{"compound": "wurtzite ZnTe", "space_group": "P63mc", "system": "(10-10) surface, 11.3 Å film", "method": "HSEsol", "calculated band gap E_g [eV]": 2.4, "experimental value": "ZnTe (P63mc): band gap = 2.3 eV (nanostructure, micro-photoluminescence of single nanowires at room temperature)"}